Calculated properties

Within PET-OMAD-S+D3(BJ) (machine-learned potential), hexagonal Zn3Se2Te [#186] is found to have an elastic stiffness c44 of 20.38 GPa, a ν_H of 0.318, a polycrystalline longitudinal sound velocity of 4.092 km/s, a transverse wave speed c_T in a polycrystalline solid of 2.114 km/s and a θ_D^el of 246.3 K.

Within r2SCAN+rVV10, tetragonal chromium manganese zinc carbide Cr3Mn3Zn2C2 [#115] (remark: doubtful) is found to have an atomic volume of 12.3 Å^3/atom.

cubic cesium rubidium indium chloride CsRbIn2Cl6 [#216] was studied in DFT-r2SCAN, where its ΔE_f equals -1.68 eV per atom.

Within DFT-PBE, orthorhombic CsGaSeTe [#25] is found to have a calculated energy gap of 0.00 eV.

Within PBE+D3(BJ), trigonal indium gallium telluride InGa3Te4 [#156] (in the unit cell of InGa3Se4) is found to have a bulk modulus B of 70 GPa.

Within DFT-PBEsol, orthorhombic GaAl2P2Sb [#44] (in the unit cell of GaAl2P2As) is found to have a calculated energy gap of 0.65 eV.

Within DFT-r2SCAN, corundum-type In2O3 [R-3c] (remark: doubtful: it includes the strain energy of another functional's geometry) is found to have an energy per atom referenced to the Ia-3 structure of 20.53 meV/atom.

Within GLLB-SC, monoclinic Hf3Si3N8 [#5] (P = 5 GPa) is found to have a calculated smallest valence-to-conduction band gap at the same k-point of 3.606 eV.

Within DFT-PBEsol, GeSi2O6 [C222] (+3% uniaxial strain along [001]) is found to have an atomic volume of 14.7 Å^3/atom.

tetragonal niobium phosphide [#109] was studied in optB88-vdW, where its elastic stiffness c44 equals 90.28 GPa, its ν_H equals 0.268, its polycrystalline longitudinal sound velocity equals 7.088 km/s, its transverse wave speed c_T in a polycrystalline solid equals 3.991 km/s and its θ_D^el equals 521.9 K. When it is measured, the C44 is 109 GPa (tetragonal non-centrosymmetric, single crystal, 77 K, ultrasound pulse-echo).

Within DFT (LDA), CdCl2-type manganese(II) chloride (remark: not the ground state) is found to have a maximum local spin moment of 4.449 μB.

Within revPBE, hexagonal Li2NF [#187] is found to have an electronic density of states near the Fermi level (within about 0.2 eV) of 0.105 states/eV per atom.

Within SCAN, Pb3F5I [Cmc21] (at 3 GPa) is found to have a calculated energy gap of 3.54 eV.

monoclinic gallium aluminum nitride Ga6AlN7 [#12] was studied in HSEsol, where its calculated energy gap equals 1.94 eV.

Within HSE06@PBE, GaAlSb2 [P-4m2] (-2% biaxial strain in the (001) plane) is found to have a calculated smallest valence-to-conduction band gap at the same k-point of 1.052 eV.

Within GFN1-xTB (tight binding), trigonal Ti2CN [#164] (+2.25% [0001] uniaxial strain) is found to have an atomic volume of 9.8 Å^3/atom.

Within PET-OMat-S (machine-learned potential), hexagonal molybdenum titanium nitride Mo2TiN3 [#187] (remark: without LO-TO splitting) is found to have a maximum zone-center phonon frequency (no LO-TO splitting) of 581 cm⁻¹.

Within DFT (LDA), La2ScFeO6 [P4/mmm] (at 6 GPa) is found to have an electronic density of states near the Fermi level (within about 0.2 eV) of 0.395 states/eV per atom and a spin polarisation of the electronic states near the Fermi level of -78.46 %.

Within DFT-PBE, monoclinic cobalt platinum nickel silicide CoPtNi6Si4 [#6] (+0.8% [010] uniaxial strain) is found to have a distance from Co to its farthest first-shell neighbor of 2.836 Å and an average transverse strain of -0.340 %.

Within vdW-DF-cx, monoclinic GeSiO4 [#5] (biaxially strained by -3.6% in the (001) plane) is found to have a calculated energy gap of 4.15 eV.

Within DFT-PBE, Fe2S3 [R-3c] (+3% uniaxial strain along [0001], other dimensions held) (remark: doubtful) is found to have an electronic density of states near the Fermi level (within about 0.2 eV) of 0.639 states/eV per atom.

Within PET-OMat-S (machine-learned potential), orthorhombic ruthenium niobium oxide RuNbO4 [#65] (P = 5 GPa) is found to have an atomic volume of 11.3 Å^3/atom.

thortveitite-type cadmium pyroarsenate was studied in PBE+U, where its calculated smallest valence-to-conduction band gap at the same k-point equals 1.802 eV.

Within DFT-PBEsol, tetragonal scandium niobate [#115] is found to have a reciprocal of the direction-averaged inverse hole effective mass of 1.246 m_e.

Within DFT-PBE, tetragonal strontium niobium tin oxide Sr2NbSnO6 [#123] is found to have a ΔE_f of -2.40 eV per atom.

Within HSE06@PBE, rhombohedral Ga7P4As3 [#146] (biaxially strained by -0.5% in the (0001) plane) is found to have a calculated smallest valence-to-conduction band gap at the same k-point of 2.177 eV.

α-lithium aluminate (biaxially strained by -2.4% in the (0001) plane) was studied in DFT-r2SCAN, where its mean electronic dielectric constant ε_∞ equals 2.894.

Ag3SBr [R32] was studied in PET-OMAD-S (machine-learned potential), where its atomic volume equals 21.8 Å^3/atom.

Within DFT-PBEsol, TiSiC2 [R3m] (on the lattice of ZrSiC2) (remark: without LO-TO splitting) is found to have a maximum zone-center phonon frequency (no LO-TO splitting) of 626 cm⁻¹.

rhombohedral yttrium bismuth aluminum oxide YBiAl2O6 [#155] was studied in HSE06@PBE, where its calculated energy gap equals 3.79 eV.

cubic intermetallic NiCo3 [#221] was studied in DFT-PBEsol, where its net magnetization equals 1.39 Bohr magnetons per atom.

Within DFT-r2SCAN, K2PbSnCl6 [P4/mmm] is found to have an atomic volume of 34.9 Å^3/atom.